Computed values

compound  symmetry  system  measured  method  remark  result
(001)-oriented Pt$_{2}$Fe surface  I4$_{1}$/amd, #141  film 17.2 angstroms in thickness  -  HSE06  -  theoretical band gap 0.0 eV
ordered ScSe$_{0.25}$S$_{0.75}$  Cmmm, #65  S-site P (site 1 of 2), 1 out of 12  -  r²SCAN  -  lattice constant a 7.501 Å; lattice constant b 10.57 Å; lattice constant c 3.724 Å; mean distance from the doped site to its 6 nearest neighbours 2.528 Å; change in volume per atom 0.473 %
Pd$_{5}$Co$_{4}$Fe  Pmmm, #47  -  -  PBEsol  -  volume 13 Å³/atom
ordered MoS$_{1.5}$Se$_{0.5}$  R3m, #160  neutral antisite S on the Se sublattice (site 1 of 2), supercell size: 36 atoms  MoS1.5Se0.5 (alloy, P63/mmc): optical gap = 1.79 eV (1 layer, photoluminescence)  HSE06+D3(BJ)  -  theoretical widest gap near the Fermi level 0.804 eV; theoretical gap between filled and empty levels 0.804 eV
OsFrF$_{6}$  R$\bar{3}$, #148  neutral F monovacancy, 24 atoms per supercell, pure elements as reference  -  HSE06  doubtful: it includes the strain energy of another functional's geometry  defect formation energy 4.1 eV
PdSe  P42/mmc  -  PdSe (P42/mbc): volume = 19.50 Å³/atom (153 K, diffraction)  MACE-MPA-0 (machine-learned potential)  -  volume 23 Å³/atom
(11$\bar{2}$0)-oriented Ga$_{2}$InB$_{2}$Sb$_{5}$ surface  R3m, #160  film 8.2 angstroms in thickness  -  HSE06  doubtful: it includes the strain energy of another functional's geometry  surface energy 0.3 J/m2
PdRhO$_{2}$ delafossite  -  -  -  PBEsol  -  density of states within about 0.4 eV of the Fermi level 0.273 states/eV per atom
SnTlFe$_{2}$O$_{6}$  R3, #146  Fe-site Co (site 2 of 2), 1 out of 8  -  HSE06  -  largest spin moment on one atom 4.085 μB
(100)-oriented Y$_{4}$SrSe$_{5}$ surface  C2/m, #12  film 11.8 angstroms in thickness  -  HSEsol  doubtful: it includes the strain energy of another functional's geometry  surface energy 1.0 J/m2
(11$\bar{2}$0)-oriented AgAuMgSr surface  R3m, #160  film 14.0 angstroms in thickness  -  PBEsol  -  surface energy 0.8 J/m2
kotulskite (PdTe)  P6$_{3}$/mmc, #194  -  -  vdW-DF3-opt1  -  density of states within about 0.2 eV of the Fermi level 0.485 states/eV per atom; mean Fermi velocity 5.886 10⁵ m/s
NbS$_{3}$-I  P$\bar{1}$, #2  sheet, N = 2 layers  -  rev-vdW-DF2  -  electron affinity 4.8 eV
Zn$_{2}$Cd$_{3}$MgTe$_{6}$  Cm, #8  -  -  MACE-MPA-0 (machine-learned potential)  -  energy of formation -0.5 eV/atom
NiFeSr$_{2}$O$_{6}$  Fm$\bar{3}$m, #225  -  -  LDA  doubtful  spin polarisation near the Fermi level -26.77 %
MnHf$_{2}$Ba$_{3}$O$_{9}$  P$\bar{3}$m1, #164  -  -  PBEsol  -  net moment 0.2 μB/atom
BaAu2Al3  C2/m  -  -  r²SCAN  -  shortest distance between two atoms 2.544 Å
(001)-oriented GaNiO$_{3}$ surface  R$\bar{3}$, #148  film 8.8 angstroms in thickness  -  HSE06  -  ionization energy 6.7 eV
CdZn$_{8}$Se$_{9}$  P1, #1  well-separated dopants  -  r²SCAN  -  interaction energy of the pair (negative for attraction) -0.014 eV
Al$_{6}$Cu$_{2}$RuW  C2, #5  -  -  r²SCAN  -  lattice constant a 4.277 Å; lattice constant b 15.16 Å; lattice constant c 4.314 Å
IrK$_{2}$Br$_{6}$  C2/m, #12  -  -  PBEsol  -  net moment 0.1 μB/atom
Pd$_{2}$Co$_{3}$Fe  P3m1, #156  -  -  r²SCAN  -  lowest optical phonon at the zone centre (negative if imaginary) -41.23 cm⁻¹
(110)-oriented InTlF$_{3}$ surface  C2/m, #12  film 12.5 angstroms in thickness  -  r²SCAN  -  mean distance to the nearest neighbour 2.202 Å; distance between the film's outermost nuclei 11.65 Å; shortest distance between two atoms 2.082 Å
Nb$_{2}$Zr$_{3}$CN$_{4}$  Cm, #8  neutral N monovacancy (site 1 of 4), supercell size: 30 atoms  -  r²SCAN  -  density of states within about 0.4 eV of the Fermi level 0.355 states/eV per atom
Y2Pd2Ga  P4/mbm  -  -  r²SCAN  -  lattice constant a 7.541 Å; lattice constant c 3.689 Å
Si$_{6}$C$_{5}$Ge  Pm, #6  neutral Si monovacancy (site 1 of 6), 24 atoms per supercell, pure elements as reference  -  PBEsol  -  defect formation energy 0.3 eV
(110)-oriented LiCsSeO$_{4}$ surface  F$\bar{4}$3m, #216  film 14.4 angstroms in thickness  -  PBEsol  -  electron affinity 3.0 eV
ordered In$_{0.25}$Al$_{0.75}$As$_{0.25}$P$_{0.75}$  Pmm2, #25  -  -  PBEsol  -  transverse speed of sound in a polycrystal 3.448 km/s; elastic Debye temperature 407.0 K
BiSn$_{3}$Sc$_{2}$  I4$_{1}$/amd, #141  Sn-site Zn (next to 2 Bi, 6 Sc and 4 Sn), 1 out of 12  -  PBEsol  doubtful: it relaxed to a cell whose proportions differ from the given one's by over 8%  density of states within about 0.4 eV of the Fermi level 0.495 states/eV per atom
MgZn2-type Os$_{2}$Sm  -  -  -  PBEsol  -  density of states within about 0.4 eV of the Fermi level 2.957 states/eV per atom; spin polarisation near the Fermi level 66.16 %; largest spin moment on one atom 5.389 μB
AgBa$_{8}$As$_{5}$  I$\bar{4}$, #82  neutral Ba monovacancy (site 2 of 2), 28 atoms per supercell, pure elements as reference  -  r²SCAN  -  defect formation energy 2.3 eV
(11$\bar{2}$0)-oriented Sn$_{6}$MgBa$_{2}$ surface  P$\bar{3}$m1, #164  film 13.9 angstroms in thickness  -  vdW-DF  -  work function 3.6 eV